PET-MAD-S 1.6 (machine-learned potential) run on MgPdZn2 in I4/mmm, No. 139 finished: C44 = 58.20 GPa, ν (Hill average) = 0.362
PBEsol run on Cd2Hg2SeS2Te in Pm, No. 6, uniaxial [010] strain of +2% finished: atomic volume = 28.2 Å³/atom
r2SCAN run on Lu2Ti2O7 in C2/m, No. 12, under uniaxial strain of +3% in the [001] direction, other dimensions fixed finished: energy difference ΔE with respect to the unstrained lattice = 7.789 meV per atom, uniaxial stress (tension positive) = 5.819 GPa
r2SCAN run on GaAl2AsSb2 in P3m1, No. 156 (remark: doubtful: the gap is so narrow that the bands may be crossed or inverted) finished: computed band gap = 0.10 eV
r2SCAN run on Al3Y2GaN6 in P-6m2, No. 187 finished: E_f = -1.08 eV/atom
HSE06 run on In3AlPAs3 in R3m, No. 160 finished: computed min. direct gap = 1.055 eV
PBEsol run on LiAlSe2 in I-42d, No. 122 finished: atomic volume = 22.9 Å³/atom
r2SCAN+rVV10 run on LaCr2Si2C in P4/mmm, -1% uniaxial strain along [001] finished: computed band gap = 0.00 eV
r2SCAN run on CaMg2N2 in P-3m1, No. 164, uniaxial [0001] strain of -0.75% finished: lattice constant a = 3.535 angstrom, c-axis lattice parameter = 6.012 angstrom, ρ = 2.978 g/cc, average nearest-neighbor distance = 2.212 angstrom, distance from nitrogen to the closest atom in its first coordination shell = 2.116 angstrom, d_max from N to its first coordination shell = 2.236 angstrom [expt.: unstrained CaMg2N2 (P-3m1): a = 3.54, c = 6.091 Å]
r2SCAN run on Rb2AcBiS4 in P2/m, No. 10 finished: distance from rubidium to the closest atom in its first coordination shell = 3.332 angstrom, d_max from Rb to its first coordination shell = 3.426 angstrom
mTASK run on chalcopyrite GaAlN2, biaxial ε∥ = -1.5%, (001) plane finished: computed min. direct gap = 4.282 eV
HSE06 run on RbRhTe2 in P-3m1, No. 164 finished: computed min. direct gap = 1.566 eV
HSE06 run on SrMgAg5 in I-4m2, No. 119 finished: atomic volume = 21.3 Å³/atom
PBEsol run on YScNb2Ge2 in P4mm finished: c-axis resistivity–mean free path product = 10.44 10⁻¹⁶ Ω m²
PBEsol run on LiZrRhSn in F-43m finished: static dielectric constant = 28.6
LDA run on CuGeP2 in I-42d, No. 122 finished: density of states N(E) averaged over approximately EF ± 0.2 eV = 0.493 states/eV per atom
HSE06 run on Ba2Sr2P2O in I4/mmm, No. 139 finished: bulk elastic modulus = 50 GPa
OFR2 run on Ag4SnSb in P4/mmm, +0.5% biaxial strain in the (110) plane finished: atomic volume = 19.8 Å³/atom
r2SCAN+D3(BJ) run on ScInSb2Se2Te4 in Pm (remark: without LO-TO splitting) finished: highest-frequency Γ mode without LO–TO splitting = 234 1/cm
PET-OMAD-S (machine-learned potential) run on RbBaAs in F-43m finished: arithmetic mean of the Voigt and Reuss shear moduli = 8.36 GPa, E_Hill = 21.32 GPa, C11 = 36.96 GPa, C12 = 5.17 GPa, C44 = 5.28 GPa, ν (Hill average) = 0.275
DD-r2SCANH run on SrMgS2O8 in P-3m1, No. 164 finished: computed min. direct gap = 10.27 eV
HSE12s run on KAlC2O6 in R-3, No. 148 finished: computed band gap = 7.27 eV
v2-sregTM run on ZrAuAl in P-6m2, No. 187 (remark: doubtful: the cell's symmetry or starting geometry may have kept it from a lower structure) finished: density of states N(E) averaged over approximately EF ± 0.4 eV = 0.600 states/eV per atom
PBEsol+D3 run on CaClI in C2/m, No. 12, P = 1.5 GPa (remark: without LO-TO splitting) finished: highest-frequency Γ mode without LO–TO splitting = 258 1/cm